Compound, Space group, System, Method, Remark, Result, expt.
ordered In0.75Ga0.25Sb, P-43m, -, DFT (PBEsol), -, "lowest ω_opt(Γ) (< 0 if imaginary) 36.52 cm-1; κl,avg (300 K) 10.01 W/mK; lattice thermal conductivity (κxx + κyy + κzz)/3 at room temperature with one isotope per element 10.06 W/mK", -
In2GaN2As, P3m1, -, PET-OMat-S (machine-learned potential), -, lowest ω_opt(Γ) (< 0 if imaginary) 55.43 cm-1, -
Ag2CdVTe4, I-42m, -0.5% uniaxial strain along [001], HSE06 hybrid DFT, -, "near-Fermi-level density of states (DOS, window half-width ≈ 0.2 eV) 0.287 states/eV per atom; near-EF spin polarization 63.42 %; largest single-site spin moment (m_max) 2.006 μ_B; strain energy per atom 0.042 meV per atom; uniaxial tensile stress (negative in compression) -0.095 GPa", -
Nb5Mo3, P4/mmm, -, DFT (PBEsol), -, volume 16.6 A^3/atom, -
HgZn3S3Te, R3m, -, r2SCAN meta-GGA, -, volume 23.0 A^3/atom, -
SnSi5, I-4m2, "+3.6% uniaxial strain along [110], other dimensions held", DFT (PBEsol), -, strain energy per atom 11.60 meV per atom; uniaxial tensile stress (negative in compression) 4.616 GPa, -
Sr3PbO4, Amm2, +1.5% biaxial strain in the (100) plane, r2SCAN+rVV10+SOC, -, strain energy per atom 4.162 meV per atom; mean in-plane stress (negative in compression) 2.498 GPa, -
CoAuAg2, R3m, on the lattice of PtAuAg2, DFT (PBEsol), without LO-TO splitting, ω_max(Γ) 194 cm-1, -
Pt3Cd, R-3m, -, HSEsol+SOC, -, "near-Fermi-level density of states (DOS, window half-width ≈ 0.4 eV) 0.643 states/eV per atom", -
ScPdAuZn, F-43m, -, mBEEF, -, volume 16.5 A^3/atom, -
CoSbS, P213, -, DD-r2SCANH, -, theoretical minimum direct band gap 1.261 eV, "CoSbS (Pbca): band gap = 0.69 eV (polycrystal, Arrhenius slope of the intrinsic resistivity above 700 K)"
Rb3LuCl6, R-3, -, HSE06 hybrid DFT, doubtful: two programs disagree under PBEsol, theoretical Eg 6.41 eV, -
NiAlPSe, R3m, -, HSE06 hybrid DFT, doubtful: it relaxed to a cell whose proportions differ from the given one's by over 8%; without LO-TO splitting, ω_max(Γ) 431 cm-1, -
CsKLiP, R3m, -, r2SCAN meta-GGA, -, formation energy from the elements -0.41 eV atom⁻¹, -
V2In, I4/mmm, -, DFT-LDA, -, volume 15.2 A^3/atom, -
PdNiTe4, P2/m, +4.5% shear strain between [001] and [010], HSE06+D3(BJ), without LO-TO splitting, ω_max(Γ) 238 cm-1, -
hexagonal CrSi2, -, -, MACE-MPA-0 (machine-learned potential), -, volume 11.9 A^3/atom, volume = 12.02 Å³/atom (diffraction)
MoGaO3, P21/m, -, r2SCAN meta-GGA, not the ground state, "unit cell dimension a 5.280 Å; b-axis lattice constant 3.317 Å; length of lattice vector c 7.541 Å; density ρ 5.550 g/cm^3; mean distance to the closest neighbouring atom 1.923 Å; ∠(a, c) of the conventional cell 104.5 degrees", -
Ta3Ge5As, C2, -, optPBE-vdW, -, volume 16.7 A^3/atom, -
In4AsBi3, Pmm2, -, SevenNet-l3i5 (machine-learned potential), -, Debye temperature from elastic constants 134.1 K, -
MgNi2O3, C2/m, -, PET-OMat-S (machine-learned potential), -, "arithmetic mean of the Voigt and Reuss shear moduli 95.34 GPa; E_Hill 240.5 GPa; Voigt-Reuss-Hill Poisson ratio ν_VRH 0.261; longitudinal sound speed in the polycrystalline material 7.301 km/s; speed of sound (shear waves, polycrystal) 4.149 km/s; Debye temperature from elastic constants 648.9 K", -
InGa2AlO6, R-3, "+1.5% biaxial strain in the (0001) plane, other dimensions held", DFT (PBEsol), -, lowest ω_opt(Γ) (< 0 if imaginary) 112.0 cm-1; mean clamped-ion dielectric constant 4.193; directionally averaged long-wavelength refractive index 2.048; birefringence (ne − no) -0.189, -
Cd2SeS, Cmmm, -, WC, doubtful: it includes the strain energy of another functional's geometry, CdS–CdSe mixing energy (P42/mnm endmembers as reference) 2.681 meV per atom, -
CuAg, Fd-3m, on the lattice of PdAg, HSE06 hybrid DFT, doubtful, "near-Fermi-level density of states (DOS, window half-width ≈ 0.2 eV) 0.274 states/eV per atom", -